Computed values

Crystal, Symmetry, Functional, Result, experiment
cubic ZnS, -, PBE0, Debye temperature 361 K, "Debye temperature = 350 K (zinc blende, from elastic constants)"
Sn2ZnSr2OS6, #113, r²SCAN0, calculated band gap 4.24 eV, band gap = 3.52 eV (tetragonal)
AlB2-type ZrB2, #191, RPBE, energy of formation -1.00 eV per atom, "formation enthalpy = -326.6 kJ/mol, or -1.128 eV/atom (hexagonal, 298 K)"
FeCaSi2O6, #15, vdW-DF2, volume 11.9 Å³ per atom, volume = 11.25 Å³/atom (diffraction)